DFT results

According to PBEsol, the (010) surface of Sc2V2O7 [C2/m] (8.9 Å film) has a magnetic moment of 0.18 Bohr magnetons per atom.
According to optB86b-vdW, aluminum(110) surface [I4/mmm] (10.0 Å film) (remark: doubtful: it includes the strain energy of another functional's geometry) has a surface energy per unit area of 1.08 J m⁻². As measured, Al (Fm-3m) has a mean surface energy of 1.08 J/m² (at the melting point).
According to r²SCAN, Cu-site Pb (Pb_{Cu}) in Cu2CaO3 [Pmmn] (1 in 16) (remark: doubtful: the k-mesh, or the interpolation on it, may be too coarse) has a unit cell dimension a of 4.110 Å, a lattice parameter b of 10.26 Å and a unit-cell parameter c of 3.557 Å.
According to r²SCAN, Ge-site Si (Si_{Ge}) in Ga3Co4Ge [R3] (1 in 4) (remark: doubtful: two programs disagree under PBEsol) has a total magnetization of the cell of 12.96 μ_B.
At the MACE-MPA-0 (machine-learned potential) level, InVO4 [I41/a] shows a cell volume per atom of 11.5 A^3/atom. In experiments on InVO4 (Cmcm), the volume is 13.53 Å³/atom (diffraction).
According to r²SCAN, Ag-site Hg (Hg_{Ag}) (site 1 of 2) in BiAg3Se4 [I-42m] (1 in 12) has a unit cell dimension a of 6.135 Å, a unit-cell parameter c of 12.15 Å, an average bond length at the dopant site (4 nearest neighbors) of 2.691 Å and a relative change in mean atomic volume of 0.961 %.
At the PET-OMAD-S (machine-learned potential) level, Os2W3MoTe8 [P1] shows a Hill-averaged shear modulus G_H of 25.86 GPa, a modulus of elasticity (Hill average) of 65.40 GPa, a Γ-point frequency of the computational cell's topmost phonon branch of 264.3 cm⁻¹, an alloy formation enthalpy from the P-1 parent compounds Mo2OsTe4 and W2OsTe4 of -0.764 meV per atom, a ν_VRH of 0.264 and a polycrystalline longitudinal sound velocity of 2.872 km/s.
At the r²SCAN+D3(BJ) level, a sheet of TiSnSSe3 [Cm] (2 layers) shows a mean nearest-neighbour (NN) spacing of 2.550 Å, a thickness d from the bottommost to the topmost atom of 9.204 Å and an avg. interlayer spacing of 6.101 Å.
At the r²SCAN level, the (001) surface of Zr2O [P42/mnm] (6.5 Å film) shows a surface energy per unit area of 1.87 J m⁻².
According to r²SCAN+SOC, ZnAg2Ca3 [P4/mmm] has an E_f of -0.26 eV atom⁻¹.
At the r²SCAN+SOC level, Pt2ZrHfLa2(001) surface [Ibam] (7.0 Å film) shows a work function of 3.07 eV.
At the PBEsol level, N-site S (S_{N}) (site 3 of 3) in B3N2P [C222] (1 in 8) shows a ΔE_sub of 3.52 eV.